According to rev-vdW-DF2, hexagonal CrVSe2Te2 [P-6m2] (ε_biax = +3% in the (0001) plane, all other strains zero) has a computed band gap of 0.00 eV.

According to MACE-MPA-0 (machine-learned potential), In3Al2P2As3 [R3m] has an energy of formation of -0.33 eV/atom.

At the WC level, tetragonal As2TaNb3Ge4Sb2 [I4mm] shows a volume of 18.1 Å³/atom.

At the GGA-PBE level, Al3P2As [P3m1] shows a lowest optical phonon at the zone centre (negative if imaginary) of 78.79 cm⁻¹ and a mean electronic relative permittivity of 8.567.

At the LDA level, Mg6AgSb [Amm2] shows a density of states within about 0.2 eV of the Fermi level of 0.358 states/eV per atom.

According to GGA-PBEsol, monoclinic Ge2Sb2S5 [Cm] (uniaxial strain ∥ [001]: +0.8%) (remark: doubtful: the gap is so narrow that the bands may be crossed or inverted) has a computed smallest direct gap of 0.114 eV.

According to GGA-PBEsol, fergusonite yttrium niobate (uniaxial strain ∥ [001]: +0.75%) has a lowest optical phonon at the zone centre (negative if imaginary) of 131.8 cm⁻¹, a mean electronic relative permittivity of 4.917 and a long-wavelength refractive index (mean over directions) of 2.217.

At the HSE level, a two-dimensional crystal of cobalt chloride (CoCl2) (biaxial strain ε∥ = +3.6%) shows a largest spin moment on one atom of 2.696 μB.

According to r²SCAN+rVV10, monoclinic PtMoSe2Te2 [Pm] has a volume of 24.0 Å³/atom.

According to GGA-PBE, tetragonal PbCaHf2O6 [P4/mmm] (remark: doubtful: it includes the strain energy of another functional's geometry) has an energy of formation of -2.95 eV/atom.

At the GGA-PBEsol level, cubic LaPbAlTiO6 [F-43m] (uniaxial strain ∥ [001]: +1%) shows a density of 7.515 g/cm³, a mean distance to the nearest neighbour of 2.067 Å, a shortest distance from Ti to its first shell of neighbours of 1.942 Å, a longest distance from Ti to its first shell of neighbours of 1.963 Å and a mean transverse strain of -0.292 %.

At the SevenNet-l3i5 (machine-learned potential) level, monoclinic ordered Ge0.2Si0.8 [C2/m] shows a volume of 21.0 Å³/atom.

At the RPBE level, tetragonal Cu3Bi3Sn2 [P4mm] (at the lattice parameters of Cu3In3Sn2) (remark: doubtful) shows a density of states within about 0.2 eV of the Fermi level of 0.445 states/eV per atom.

At the rSCAN level, a two-dimensional crystal of ordered Sn0.25Ge0.75Se (biaxial strain ε∥ = +0.8%) (remark: doubtful: it relaxed to a cell whose proportions differ from the given one's by over 8%) shows a hole mass (harmonic mean over directions) of 0.337 m_e, an energy relative to the unstrained cell of 0.691 meV/atom and a mean in-plane stress, positive in tension of 0.369 N/m.

According to GGA-PBE, Co3NiSi8 [Pm-3m] (+1.6% uniaxial strain along [001]) has a computed band gap of 0.00 eV.

According to LDA, hexagonal silicon carbide (SiC) [P-6m2] has a volume of 8.9 Å³/atom. Experimentally, SiC (24-layer polytype, R3m) has a volume of 10.37 Å³/atom (diffraction).

According to GGA-PBEsol, orthorhombic MoFeNi2 [Pmmm] has a longest distance from Fe to its first shell of neighbours of 2.543 Å.

According to LDA, InGa2Al2P5 [Imm2] has a hole mass (harmonic mean over directions) of 0.388 m_e.

At the PET-OMAD-S (machine-learned potential) level, cubic CsTlF3 [Fm-3m] ((110) in-plane biaxial strain of +1.6%) shows an energy relative to the unstrained cell of 1.373 meV/atom and a mean in-plane stress, positive in tension of 0.621 GPa.

At the GGA-PBE level, tetragonal ordered In0.5Sc0.5N [I-42d] shows a mean electron mass of 0.46 m_e.

According to GGA-PBE, trigonal InSc2N3 [P-3m1] ((0001) in-plane biaxial strain of -0.8%) has a lattice constant a of 3.221 Å, a lattice constant c of 7.879 Å, a density of 5.790 g/cm³, a mean distance to the nearest neighbour of 2.258 Å, a shortest distance from Sc to its first shell of neighbours of 2.239 Å and a longest distance from Sc to its first shell of neighbours of 2.270 Å.

At the GGA-PBE level, rhombohedral ordered Hg0.5Zn0.5Te [R3m] (remark: doubtful: it includes the strain energy of another functional's geometry) shows an energy of formation of -0.28 eV/atom.

According to r²SCAN, a two-dimensional crystal of molybdenum trioxide (MoO3) (biaxial strain ε∥ = +1%) has an ionization energy of 8.95 eV.

According to GGA-PBEsol, BaMoO2S [P4/mmm] has a density of states within about 0.2 eV of the Fermi level of 0.449 states/eV per atom.